Calculations on pentaniobium trisilicide (space group I4/mcm) with rVV10 yield a formation enthalpy of -0.61 eV/atom. Measurements on it find a formation enthalpy of -486 kJ/mol (298 K). Calculations on SrSn2Se4 (space group Fdd2) with AM05 (remark: it relaxed far from the starting structure) yield a length of lattice vector a of 21.126 angstrom, a cell length b of 21.315 angstrom and a cell length c of 14.970 angstrom. Measurements on SrSn2Se4 (Fdd2) find a = 21.892, b = 21.893, c = 13.547 Å (293 K, diffraction, on the paper's own axes). Calculations on Li2O (space group Fm-3m) (on the r2SCAN structure) with B3LYP yield a calculated E_gap of 7.23 eV. As measured, Li2O (Fm-3m) has a band gap of 8.0 eV. With PBE0, we obtain for rock-salt titanium carbide a K0 of 279 GPa. Measurements on it find a bulk modulus of 240.1 GPa. Calculations on tungsten tetrachloride (space group C2/m) with vdW-DF-cx yield a net spin moment of 0.00 Bohr magnetons per atom. Calculations on L12 FePt3 with OFR2 yield a length of lattice vector a of 3.863 angstrom. As measured, FePt3 (Pm-3m) has a = 3.864 Å (diffraction). With rVV10, we obtain for iron trigallide (space group P42/mnm) a calculated direct gap Eg^dir of 0.70 eV. Calculations on lanthanum hafnate pyrochlore with revTPSS yield a calculated E_gap of 4.37 eV. Experiment gives La2Hf2O7 (Fd-3m) a band gap of 5.6 eV (film, photoconductivity). With vdW-DF2, we obtain for W10O29 (space group P2/m) a net spin moment of 0.00 Bohr magnetons per atom. Calculations on orthorhombic potassium cyanide (space group Pmmn) with rVV10 yield an aggregate shear modulus of 6.30 GPa, an isotropic Young's modulus of 17.1 GPa and a Poisson's ratio (polycrystalline average) of 0.356. With r2SCAN0, we obtain for tellurobismuthite (bismuth telluride) a calculated direct gap Eg^dir of 1.84 eV. Measurements on it find a smallest direct gap of 0.18 eV. Calculations on srebrodolskite (dicalcium ferrite) with HSE yield a K0 of 137 GPa. With vdW-DF-cx, we obtain for delafossite LaCuO2 a length of lattice vector a of 3.826 angstrom and a cell length c of 16.891 angstrom. As measured, it has a = 3.833, c = 17.092 Å (delafossite). With rev-vdW-DF2, we obtain for EuGa2Se4 (space group Fddd) a length of lattice vector a of 12.852 angstrom, a cell length b of 21.206 angstrom and a cell length c of 21.374 angstrom. Measurements on it find a = 12.736, b = 21.336, c = 21.579 Å (diffraction, on the paper's own axes). With BLYP, we obtain for stannite copper zinc germanium selenide a V/N of 24.1 Å³/atom. Experiment gives it a volume of 21.73 Å³/atom (diffraction). Calculations on sodium bromate (space group P213) with B3LYP yield a length of lattice vector a of 6.789 angstrom. When NaBrO3 (P213) is measured, a = 6.707 Å (single crystal, 298.2 K, X-ray diffraction).